Simulation summary

compound	symmetry	system	experiment	theory	remark	result
ordered GaTe$_{0.125}$Se$_{0.625}$S$_{0.25}$	Pm	neutral gallium vacancy defect (site 5 of 8), periodic cell with 32 atoms	-	HSE06+D3(BJ)	-	calculated maximum gap around the Fermi energy 1.523 eV; calculated energy gap between occupied and unoccupied states 0.000 eV
ordered Hf$_{0.75}$Zr$_{0.25}$S$_{1.75}$Se$_{0.25}$	P3m1	-	-	DD-RSH-CAM	-	calculated maximum gap around the Fermi energy 1.357 eV; calculated energy gap between occupied and unoccupied states 1.357 eV
benitoite-type BaSi$_{4}$O$_{9}$	-	nickel substitutional on silicon (6-fold site), sublattice concentration 1/8	-	r2SCAN+rVV10	-	calculated maximum gap around the Fermi energy 3.292 eV; calculated energy gap between occupied and unoccupied states 1.826 eV
In3AlSb4	I-42m	Cd substituting for In (site 2 of 2), 1 in 12	-	HSE06	-	calculated maximum gap around the Fermi energy 0.728 eV; calculated energy gap between occupied and unoccupied states 0.000 eV
ScGa4AlN6	P3m1	neutral N vacancy (site 4 of 6), 36-atom cell	-	DD-RSH-CAM	doubtful	calculated maximum gap around the Fermi energy 1.584 eV
NaPdO$_{6}$I	P312	-	-	r2SCANh	-	calculated maximum gap around the Fermi energy 2.999 eV; calculated energy gap between occupied and unoccupied states 2.999 eV
CuBC$_{4}$N$_{4}$ (copper(I) tetracyanoborate)	P$\bar{4}$3m	titanium substitutional on copper, sublattice concentration 1/4	-	r2SCAN+rVV10	-	calculated maximum gap around the Fermi energy 1.213 eV; calculated energy gap between occupied and unoccupied states 0.000 eV
scheelite lutetium orthovanadate	-	-	LuVO4 (I41/amd): band gap 3.79 eV (normal-incidence reflectance maximum)	optB86b-vdW	-	calculated maximum gap around the Fermi energy 2.674 eV; calculated energy gap between occupied and unoccupied states 2.674 eV
CdHg2SeTe2	C2	In substituting for Cd, 1 in 4	-	vdW-DF-cx	-	calculated maximum gap around the Fermi energy 0.254 eV; calculated energy gap between occupied and unoccupied states 0.000 eV
CsNa$_{2}$Bi	R$\bar{3}$m	neutral sodium vacancy defect, periodic cell with 32 atoms	-	HSE06	-	calculated maximum gap around the Fermi energy 0.321 eV; calculated energy gap between occupied and unoccupied states 0.000 eV
pyrite-type lead dioxide	-	nickel substitutional on lead, sublattice concentration 1/8	undoped PbO2 (β, P42/mnm): optical gap 1.7 eV	HSE06	-	calculated maximum gap around the Fermi energy 0.470 eV; calculated energy gap between occupied and unoccupied states 0.470 eV
SrI$_{4}$	P$\bar{1}$	neutral iodine vacancy defect (next to 1 I and 3 Sr), periodic cell with 30 atoms	-	sX-LDA	-	calculated maximum gap around the Fermi energy 1.328 eV; calculated energy gap between occupied and unoccupied states 1.328 eV; total spin magnetic moment of the cell 1 μB; highest spin moment of any atom 0.424 μB
chalcopyrite-type zinc silicon phosphide	-	ruthenium substitutional on zinc, 10% Ru-doped	undoped ZnSiP2 (I-42d): band gap 2.13 eV (77 K, pseudodirect or indirect, weak, E perpendicular to c, possibly defect-related, absorption)	DD-RSH-CAM	doubtful	calculated maximum gap around the Fermi energy 1.056 eV
Ba$_{3}$MnGe$_{2}$O$_{8}$	P$\bar{3}$m1	-	-	TASK	-	calculated maximum gap around the Fermi energy 3.958 eV; calculated energy gap between occupied and unoccupied states 3.958 eV
Sr$_{2}$SnO$_{4}$ (strontium orthostannate)	P4$_{2}$/ncm	selenium substitutional on tin, sublattice concentration 1/4	undoped Sr2SnO4 (Cmce): optical gap 4.6 eV (roughly, at an unstated temperature, by optical absorption)	RS-DDH	-	calculated maximum gap around the Fermi energy 3.504 eV; calculated energy gap between occupied and unoccupied states 3.504 eV
Bi$_{3}$SbS$_{2}$Te$_{4}$	P1	neutral hydrogen in an interstitial position, periodic cell with 30 atoms	-	mBJ	-	calculated maximum gap around the Fermi energy 0.661 eV; calculated energy gap between occupied and unoccupied states 0.000 eV
ordered SnPtS$_{2.5}$Se$_{1.5}$	Pm	-	-	B3PW91	-	calculated maximum gap around the Fermi energy 1.745 eV; calculated energy gap between occupied and unoccupied states 1.745 eV
corundum-type gallium oxide	-	-	band gap 5.1 eV (α, corundum)	evGW0@r2SCAN	-	calculated maximum gap around the Fermi energy 5.080 eV; calculated energy gap between occupied and unoccupied states 5.080 eV
SrNi$_{2}$As$_{2}$O$_{8}$	R$\bar{3}$	nitrogen substitutional on oxygen (4-fold site), sublattice concentration 1/32	-	HSE06	-	calculated maximum gap around the Fermi energy 2.952 eV; calculated energy gap between occupied and unoccupied states 2.952 eV; total spin magnetic moment of the cell 17 μB; highest spin moment of any atom 1.753 μB
CaTa$_{2}$O$_{6}$ (calcium metatantalate)	C2/m	neutral oxygen self-interstitial, periodic cell with 36 atoms	undoped CaTa2O6 (phase not stated): band gap 4.0 eV	revPBE0	-	calculated maximum gap around the Fermi energy 6.055 eV; calculated energy gap between occupied and unoccupied states 6.055 eV
GeBi$_{2}$Te$_{4}$	R$\bar{3}$m	-	band gap 0.18 eV	LDA	-	calculated maximum gap around the Fermi energy 0.594 eV; calculated energy gap between occupied and unoccupied states 0.594 eV
Ga2AlBAs4	Cm	neutral Al-on-B antisite, 48-atom cell	-	HSE06	-	calculated maximum gap around the Fermi energy 1.380 eV; calculated energy gap between occupied and unoccupied states 1.380 eV
BaCeN$_{2}$	P6$_{3}$/mmc	-	-	r2SCAN	-	calculated maximum gap around the Fermi energy 0.919 eV; calculated energy gap between occupied and unoccupied states 0.919 eV
ordered ZnTe$_{0.4}$S$_{0.2}$Se$_{0.4}$	P1	phosphorus substitutional on tellurium (site 2 of 2), 16.7% P-doped	-	PBEsol	-	calculated maximum gap around the Fermi energy 1.333 eV; calculated energy gap between occupied and unoccupied states 0.000 eV
Cd$_{5}$Zn$_{2}$Se$_{2}$Te$_{5}$	R3m	sulfur substitutional on tellurium (site 1 of 5), sublattice concentration 1/15	-	HSE06	-	calculated maximum gap around the Fermi energy 1.162 eV; calculated energy gap between occupied and unoccupied states 1.162 eV
chalcopyrite copper gallium diselenide	-	-	band gap 1.73 eV (chalcopyrite, low temperature)	DD-PBE0	-	calculated maximum gap around the Fermi energy 0.894 eV; calculated energy gap between occupied and unoccupied states 0.894 eV
α-Ga$_{4}$GeO$_{8}$	-	molybdenum substitutional on gallium (4-fold site), 25% Mo-doped	-	r2SCAN	-	calculated maximum gap around the Fermi energy 2.041 eV; calculated energy gap between occupied and unoccupied states 0.000 eV
BaPbHgO$_{2}$Br$_{2}$	Cm	lithium substitutional on mercury, sublattice concentration 1/4	-	PBEsol	doubtful: the moment doesn't fit the electron count, so bands are partly filled on this k-mesh	calculated maximum gap around the Fermi energy 2.705 eV; calculated energy gap between occupied and unoccupied states 0.000 eV
Ba$_{2}$CdH$_{6}$	I4/mmm	zinc substitutional on cadmium, sublattice concentration 1/5	-	HSE06	-	calculated maximum gap around the Fermi energy 2.432 eV; calculated energy gap between occupied and unoccupied states 2.432 eV
Cd$_{5}$ZnTe$_{6}$	R3	chlorine substitutional on tellurium (site 3 of 4), sublattice concentration 1/12	-	v2-sregTM	doubtful	calculated maximum gap around the Fermi energy 0.918 eV
zinc-blende ZnSe	F$\bar{4}$3m	-	band gap 2.67 eV (zincblende)	HSE06	-	calculated maximum gap around the Fermi energy 2.396 eV; calculated energy gap between occupied and unoccupied states 2.396 eV
Zr$_{2}$TiS$_{2}$Se$_{4}$	P3m1	-	-	HSE06+D3(BJ)	-	calculated maximum gap around the Fermi energy 0.677 eV; calculated energy gap between occupied and unoccupied states 0.677 eV